DFT results

Formula	Space group	Method	Remark	Highest-frequency Γ mode without LO–TO splitting [cm^-1]	lab value
lead titanate	R3m	DFT (PBE)	without LO-TO splitting	568	PbTiO3 (tetragonal perovskite, P4mm): highest zone-centre phonon = 626.8 cm⁻¹ (ceramic, 300 K, unpolarised Raman)